First-principles data

We ran HSE on Y7RuS5 (Cmc21) and found that its calculated Eg is 0.0 eV.

We ran HSE on monoclinic NaGaMo₂O₈ (C2/c) and found that its calculated Eg is 5.2 eV.

We ran HSE on triclinic La₆MnBr₁₀ (P1̄) and found that its calculated Eg is 0.8 eV.

In experiments on SrNbO2N (perovskite, I4/mcm), the band gap is 1.8 eV (powder, UV-vis diffuse reflectance spectroscopy). When tetragonal SrNbO₂N (P4mm) is calculated with HSE, the calculated Eg is 3.0 eV.

When rhombohedral InCmSe₂ (R3̄m) is calculated with HSE, the calculated Eg is 1.2 eV.

When hexagonal Am(OH)₃ (P6₃/m) is calculated with HSE, the calculated Eg is 3.3 eV.

When HgCr2O4 (Fd-3m) is calculated with HSE, the calculated Eg is 2.4 eV.

We ran HSE on monoclinic K₂NaFeH₆ (C2/c) and found that its calculated Eg is 3.2 eV.